First-principles data

| compound | space group | system | method | volume [Å³ per atom] | experimental value |
|---|---|---|---|---|---|
| Ba<sub>2</sub>SrIrO<sub>6</sub> | Fm-3m | - | DFT (PBE) | 16 | Ba2SrIrO6 (R-3m): volume = 15.63 Å³/atom (298 K, diffraction) |
| rock-salt cesium bromide | - | -1.5% equibiaxial strain in (001) | PBEsol+D3(BJ) | 42 | - |
| Nb<sub>2</sub>Mo<sub>2</sub>SSe<sub>7</sub> | P3m1 | +0.5% equibiaxial strain in (0001) | PBE+D3(BJ) | 20 | - |
| InAl<sub>2</sub>As<sub>3</sub> | Cmc2<sub>1</sub> | - | PET-OMat-S (machine-learned potential) | 25 | - |
| 4H-zinc sulfide | P6<sub>3</sub>mc | P63mc before relaxation | DFT (PBE) | 20 | volume = 19.81 Å³/atom (4-layer polytype, diffraction) |
| MoZr<sub>2</sub>SiO<sub>8</sub> | P-42m | 7.5 GPa | DFT (PBE) | 10 | - |
| CdGa5 | P-6m2 | - | PET-MAD-S 1.6 (machine-learned potential) | 19 | - |
| InGaAl2As2Sb2 | Pm | +1.2% biaxial strain in the (001) plane | SevenNet-l3i5 (machine-learned potential) | 29 | - |
| β-lithium phosphate | - | - | PET-OMat-S+D3(BJ) (machine-learned potential) | 9 | volume = 9.72 Å³/atom (diffraction) |
| Sn<sub>2</sub>Si<sub>3</sub>Ge<sub>5</sub> | Cm | - | PET-OMAD-S (machine-learned potential) | 24 | - |
| NaMgVO<sub>4</sub> | Cmcm | - | DFT (PBEsol) | 12 | - |
| Tl<sub>2</sub>NiF<sub>5</sub> | Cmcm | - | PBE+U | 16 | - |
| InAl<sub>3</sub>AsP<sub>3</sub> | Cm | - | PET-OMat-S (machine-learned potential) | 23 | - |
| TaMo3S7Te | Cm | -1.5% biaxial strain in the (100) plane | vdW-DF-cx | 19 | - |
| Ba<sub>2</sub>SO | P4/mmm | - | DFT (r2SCAN) | 28 | - |
| Pb2ZrTiO6 | P4mm | -2.4% biaxial strain in the (001) plane | PET-OMat-S (machine-learned potential) | 15 | - |
| wurtzite gallium arsenide | - | - | DFT-LDA | 22 | GaAs (F-43m): volume = 22.59 Å³/atom (diffraction) |
| W<sub>3</sub>MoS<sub>8</sub> | P-6m2 | 1.5 GPa | SevenNet-0+D3(BJ) (machine-learned potential) | 17 | - |
| ZrTiSi<sub>2</sub> | P2<sub>1</sub>/m | +2% equibiaxial strain in (100) | DFT (PBE) | 17 | - |
| aluminum bismuth iron oxide (AlBiFe2O6) | R3 | at a pressure of 3 GPa | DFT (PBE) | 11 | - |
| Heusler Ni<sub>2</sub>MnSn | - | +0.8% equibiaxial strain in (111) | DFT (PBEsol) | 13 | unstrained Ni2MnSn (Fm-3m): volume = 13.85 Å³/atom (diffraction) |
| DyLaRu<sub>6</sub>C<sub>4</sub> | P6/mmm | - | DFT (PBE) | 13 | - |
| Cd6Se5Te | R3 | +1% uniaxial strain along [0001] | bond-order (force field) | 29 | - |
| WC (tungsten carbide) | Cmcm | under uniaxial strain of -1.2% in the [100] direction | DFT (PBEsol) | 11 | unstrained WC (P-6m2): volume = 10.32 Å³/atom (diffraction) |